Computed values

- orthorhombic Si3C2Ge (Imm2): PET-OMAD-S (machine-learned potential) Voigt–Reuss–Hill shear modulus 106.8 GPa, Hill-averaged Young's modulus 259.7 GPa, Poisson's ratio (Voigt–Reuss–Hill average) 0.216, hardness (Vickers, empirical estimate) 16.13 GPa, speed of sound (longitudinal, polycrystalline) 8.770 km s⁻¹, S-wave velocity of the polycrystalline material 5.281 km s⁻¹
- cassiterite (tin dioxide), (100) slab, slab thickness = 9.5 Å: DFT (LDA) calculated min. direct gap 1.407 eV [measured: bulk SnO2 (P42/mnm): band gap 3.47 eV (298 K)]
- tetragonal Ag2IBr(100) (P4/nmm), slab thickness = 6.4 Å: DFT (PBE) γ_surf 0.11 J/m2
- orthorhombic IrPtSi2(100) (Pmn21), slab thickness = 7.1 Å: r2SCAN+rVV10 DOS within ~0.4 eV of EF 0.410 states/eV per atom
- Y3Pd4 (R-3): DFT (r2SCAN) a 13.21 Å, unit-cell parameter c 5.733 Å
- Al3InGa2Sb6 (P1): PET-OMAD-S (machine-learned potential) mean atomic volume 29.7 Å3/atom
- Ni3Sn2 (Pnma), (100) surface, 3.5 Å film: DFT (r2SCAN) DOS within ~0.2 eV of EF 0.753 states/eV per atom
- face-centered cubic lithium(001), slab thickness = 12.9 Å: DFT (r2SCAN) DOS within ~0.2 eV of EF 0.456 states/eV per atom
- monoclinic Ga3AlAs2P2(010) (Cm), slab thickness = 7.9 Å: DFT (PBEsol) electron affinity χ 4.22 eV
- tetragonal silicon disulfide(110), slab thickness = 7.6 Å: DFT (PBE) (remark: doubtful: it includes the strain energy of another functional's geometry) γ_surf 0.57 J/m2
- trigonal PtNiAl3 (P3m1), Ga_Ni center, 1 of 6 replaced: DFT (PBEsol) DOS within ~0.4 eV of EF 0.218 states/eV per atom
- Co3NiSi2 (Pm): DFT (LDA) (remark: doubtful: it includes the strain energy of another functional's geometry) formation energy from the elements -0.48 eV atom⁻¹
- rhombohedral BaPbS2(11-20) (R-3m), slab thickness = 8.7 Å: rVV10 valence band maximum below the vacuum level 4.09 eV
- zirconium difluoride, 2D form: DFT (PBEsol) valence band maximum below the vacuum level 4.29 eV
- CuAl2-type Zr2Rh(101), slab thickness = 10.5 Å: DFT (r2SCAN) DOS within ~0.2 eV of EF 1.205 states/eV per atom
- monoclinic TaWGe2Si2 (Cm): DFT (r2SCAN) formation energy from the elements -0.16 eV atom⁻¹
- monoclinic CoPtGeSi(100) (P21), slab thickness = 4.8 Å: PET-OMat-S (machine-learned potential) γ_surf 0.69 J/m2
- 3C-SiC (F-43m): DFT (PBEsol) calculated min. direct gap 4.444 eV [measured: smallest direct gap 6.0 eV (3C, 298 K)]
- CuPt-ordered AlGaAs2: HSE06@PBE calculated min. direct gap 1.341 eV
- cubic mercury indium sulfide (Fd-3m): revPBE mean atomic volume 24.6 Å3/atom [measured: volume 22.57 Å³/atom (diffraction)]
- low cristobalite (silica), neutral V_Si center, periodic cell with 24 atoms: DFT (PBEsol) mean outward NN displacement Δr around the defect -0.208 Å, largest atomic shift in the host crystal 0.562 Å
- Ti (P6/mmm), (11-20) surface, 6.9 Å film: DFT (PBE) electron work function 4.33 eV [measured: Ti (P63/mmc): work function 4.33 eV (approximate)]
- hexagonal boron nitride (P-6m2), 2D form, 3-layer slab: hybrid DFT (HSE06) calculated min. direct gap 5.955 eV [measured: BN (hexagonal (h-BN), P63/mmc): smallest direct gap 6.4 eV (film, 300 K, photocurrent spectroscopy)]
- tetragonal Sc3Al2N5 (I4/mmm): DFT (LDA) calculated energy gap 0.18 eV
- BaSrTi2O6 (Fm-3m): LDA+U calculated energy gap 2.00 eV [measured: Ba0.5Sr0.5TiO3 (alloy, Pm-3m): optical gap 3.2 eV (film, spin-coated at 8000 rpm on Si(100), annealed 850 C, reflectance Tauc plot)]
- rhombohedral K4PtPd(11-20) (R-3m), slab thickness = 8.0 Å: DFT (PBEsol) calculated min. direct gap 0.765 eV
- tetragonal LaIrSi3 (I4mm), Al_Si center (5-fold site), 3.7% Al doping: vdW-DF-cx DOS within ~0.4 eV of EF 0.324 states/eV per atom
- tetragonal MgCd3Cu8 (P-4m2): DFT (r2SCAN) mean atomic volume 14.3 Å3/atom
- monoclinic W3S4Se2 (Cm): SevenNet-0+D3(BJ) (machine-learned potential) formation energy from the elements -0.89 eV atom⁻¹
- spinel calcium chromite: DFT (r2SCAN) (remark: doubtful: it includes the strain energy of another functional's geometry) formation energy from the elements -2.65 eV atom⁻¹ [measured: CaCr2O4 (Pnma): formation enthalpy -1830 kJ/mol (298 K, thermochemical tables)]
- hexagonal Zr3C2N(10-10) (P6322), slab thickness = 9.7 Å: DFT (LDA) DOS within ~0.2 eV of EF 0.433 states/eV per atom
- monoclinic Nb2CN (Pm), W_Nb center (site 5 of 8), 1 of 16 replaced: PET-MAD-S 1.6 (machine-learned potential) (remark: doubtful: the cells may differ in a second way, such as a distortion that only some of them made, so their differences needn't come from the stated change) substitutional energy 1.86 eV